First-principles data

crystal & symmetry & system & lab value & method & remark & result \\
\hline
monoclinic CuAg$_3$In & Cm & - & - & r2SCAN+D4 & - & density of states N(E) averaged over approximately E$_F$ ± 0.4 eV 0.274 states/eV per atom; Ag$_4$In–Cu$_4$In mixing energy (I4/m endmembers as reference) 53.73 meV atom⁻¹ \\
tetragonal LaMn$_2$Al$_2$C & P4/mmm & - & - & DFT-LDA & doubtful: the result may owe much to the strain of another method's geometry & density of states N(E) averaged over approximately E$_F$ ± 0.4 eV 0.646 states/eV per atom; spin polarization P close to the Fermi level -14.68 %; largest atomic spin magnetic moment 0.999 μB \\
hexagonal YAgSn & P$\bar{6}$m2 & - & - & HSEsol+SOC & - & density of states N(E) averaged over approximately E$_F$ ± 0.4 eV 0.229 states/eV per atom \\
monoclinic Ta$_2$Nb$_4$MoW$_5$ & Cm & - & - & HSE06 hybrid DFT & - & density of states N(E) averaged over approximately E$_F$ ± 0.4 eV 0.639 states/eV per atom; TaNb$_2$Mo$_3$–TaNb$_2$W$_3$ mixing energy (P2/m endmembers as reference) -0.483 meV atom⁻¹ \\
monoclinic Mg$_4$Pd$_6$SbAs & C2/m & - & - & HSE06 hybrid DFT & - & density of states N(E) averaged over approximately E$_F$ ± 0.4 eV 0.272 states/eV per atom \\
orthorhombic Ca$_2$Rh$_3$Cu$_2$B$_4$ & Fmmm & - & - & GGA-PBEsol & - & density of states N(E) averaged over approximately E$_F$ ± 0.4 eV 0.366 states/eV per atom; VRH shear modulus G 64.18 GPa; polycrystalline Young's modulus (Hill) 167.9 GPa; VRH Poisson's ratio 0.308; polycrystalline longitudinal sound velocity 5.976 km s⁻¹; polycrystalline shear wave velocity 3.146 km s⁻¹ \\
Y3AsSe2 & C2/m & - & - & HSE12s & - & density of states N(E) averaged over approximately E$_F$ ± 0.4 eV 0.362 states/eV per atom \\
AgPt & P4/mmm & 3 + 3 superlattice & - & GGA-PBEsol & - & density of states N(E) averaged over approximately E$_F$ ± 0.4 eV 0.812 states/eV per atom; orientationally averaged unscreened plasma frequency 5.901 eV; in-plane Drude plasma frequency 6.508 eV; ω$_p$ ∥ c 4.445 eV; ⟨ρλ⟩ (orientational average) 8.604 10⁻¹⁶ Ω m²; ρλ figure of merit for basal-plane transport 6.986 10⁻¹⁶ Ω m² \\
Ti3AlC2 & P63/mmc & - & - & HSE06 hybrid DFT & - & density of states N(E) averaged over approximately E$_F$ ± 0.4 eV 0.231 states/eV per atom \\
orthorhombic La$_2$Zr$_2$BiPb & Imma & - & - & rev-vdW-DF2 & - & density of states N(E) averaged over approximately E$_F$ ± 0.4 eV 1.112 states/eV per atom \\
InAl5N4P2 & P3m1 & - & - & DFT-LDA & - & density of states N(E) averaged over approximately E$_F$ ± 0.4 eV 0.121 states/eV per atom \\
face-centered cubic Pt & - & - & - & HSEsol+SOC & - & density of states N(E) averaged over approximately E$_F$ ± 0.4 eV 1.117 states/eV per atom \\
monoclinic La$_2$AuZnAg$_2$ & Cm & - & - & GGA-PBEsol & - & density of states N(E) averaged over approximately E$_F$ ± 0.4 eV 0.723 states/eV per atom; highest zone-center phonon frequency of the computed cell 178.3 cm⁻¹ \\
tetragonal Fe$_2$PdPt & I$\bar{4}$m2 & - & - & r2SCAN meta-GGA & - & density of states N(E) averaged over approximately E$_F$ ± 0.4 eV 0.734 states/eV per atom; spin polarization P close to the Fermi level -66.25 %; highest zone-center phonon frequency of the computed cell 228.5 cm⁻¹; largest atomic spin magnetic moment 3.284 μB; FePt–FePd mixing energy (I41/amd endmembers as reference) -15.43 meV atom⁻¹ \\
hexagonal ZrMoN$_2$ & P$\bar{6}$ & - & - & r2SCAN-L & - & density of states N(E) averaged over approximately E$_F$ ± 0.4 eV 0.217 states/eV per atom \\
trigonal Ti$_2$Mo$_2$Se$_5$Te$_3$ & P3m1 & (0001) biaxial strain, ε = +1% & - & rVV10 & - & density of states N(E) averaged over approximately E$_F$ ± 0.4 eV 0.414 states/eV per atom; elastic strain energy 1.677 meV atom⁻¹; mean in-plane stress (negative in compression) 1.235 GPa \\
cubic GaAs$_2$ & Pa$\bar{3}$ & - & - & r2SCAN meta-GGA & doubtful & density of states N(E) averaged over approximately E$_F$ ± 0.4 eV 0.490 states/eV per atom \\
Pt2Ni2AgIrAl6 & I4mm & - & - & HISS+SOC & - & density of states N(E) averaged over approximately E$_F$ ± 0.4 eV 0.230 states/eV per atom \\
orthorhombic Ca$_3$Mg$_3$Ge$_2$O$_2$ & Fmm2 & - & - & SG4 & - & density of states N(E) averaged over approximately E$_F$ ± 0.4 eV 0.112 states/eV per atom \\
Ba3PtAu2As3 & R32 & - & - & optB88-vdW & - & density of states N(E) averaged over approximately E$_F$ ± 0.4 eV 0.340 states/eV per atom; highest zone-center phonon frequency of the computed cell 195.2 cm⁻¹ \\
monoclinic NbSn$_2$PtSe$_8$ & P2/m & cell parameters taken from NbSn$_2$PtS$_8$ & - & rVV10 & - & density of states N(E) averaged over approximately E$_F$ ± 0.4 eV 0.404 states/eV per atom \\
orthorhombic MnB$_2$ & Cmmm & - & MnB2 (P6/mmm): ordered moment 2.6 μB (powder, for Mn, neutron diffraction) & r2SCAN meta-GGA & not the ground state & density of states N(E) averaged over approximately E$_F$ ± 0.4 eV 0.406 states/eV per atom; spin polarization P close to the Fermi level 43.91 %; largest atomic spin magnetic moment 2.916 μB \\
cubic MgInGa$_4$S$_8$ & F$\bar{4}$3m & uniaxially strained by -2% along [111] & - & HSE06 hybrid DFT & - & density of states N(E) averaged over approximately E$_F$ ± 0.4 eV 0.161 states/eV per atom; elastic strain energy 2.311 meV atom⁻¹; stress along the uniaxial loading direction (positive for tension) -1.818 GPa \\
WMoSi4 & P4/nmm & - & - & GGA-PBEsol & - & density of states N(E) averaged over approximately E$_F$ ± 0.4 eV 0.113 states/eV per atom; VRH shear modulus G 193.5 GPa; polycrystalline Young's modulus (Hill) 451.8 GPa; elastic modulus C$_{11}$ 424.6 GPa; elastic modulus C$_{12}$ 128.4 GPa; elastic modulus C$_{13}$ 98.92 GPa \\
tetragonal Mn$_8$BC$_3$ & P422 & - & - & GGA-PBEsol & - & density of states N(E) averaged over approximately E$_F$ ± 0.4 eV 1.106 states/eV per atom; VRH shear modulus G 108.2 GPa; polycrystalline Young's modulus (Hill) 295.0 GPa; highest zone-center phonon frequency of the computed cell 611.3 cm⁻¹; VRH Poisson's ratio 0.363; polycrystalline longitudinal sound velocity 7.875 km s⁻¹ \\
NbSi5C4Ge2 & P3m1 & - & - & vdW-DF-cx & - & density of states N(E) averaged over approximately E$_F$ ± 0.4 eV 0.297 states/eV per atom \\
monoclinic Hf$_2$ZrN & C2 & - & - & r2SCAN meta-GGA & - & density of states N(E) averaged over approximately E$_F$ ± 0.4 eV 0.504 states/eV per atom; highest zone-center phonon frequency of the computed cell 516.3 cm⁻¹; Hf$_3$N–Zr$_3$N mixing energy (P6322 endmembers as reference) 1.903 meV atom⁻¹ \\
monoclinic BaNbP$_2$O$_8$ & C2/m & uniaxially strained by +1.5% along [100] & - & OFR2 & doubtful: a missing or small moment may come from starting with too little spin, or none & density of states N(E) averaged over approximately E$_F$ ± 0.4 eV 0.494 states/eV per atom \\
Ta2TiCo9 & P-3m1 & -1.5% biaxial strain in the (0001) plane & - & DFT-LDA & - & density of states N(E) averaged over approximately E$_F$ ± 0.4 eV 1.211 states/eV per atom \\
rhombohedral TaNbV$_3$Al & R3m & - & - & WC & - & density of states N(E) averaged over approximately E$_F$ ± 0.4 eV 1.094 states/eV per atom \\
monoclinic Hf$_4$Al$_2$Si$_3$Ge & Cm & - & - & SOGGA & - & density of states N(E) averaged over approximately E$_F$ ± 0.4 eV 0.396 states/eV per atom; Hf$_2$AlSi$_2$–Hf$_2$AlGe$_2$ mixing energy (Immm endmembers as reference) 3.254 meV atom⁻¹ \\
cubic NiAlIn & F$\bar{4}$3m & - & - & HSE06 hybrid DFT & doubtful & density of states N(E) averaged over approximately E$_F$ ± 0.4 eV 0.317 states/eV per atom \\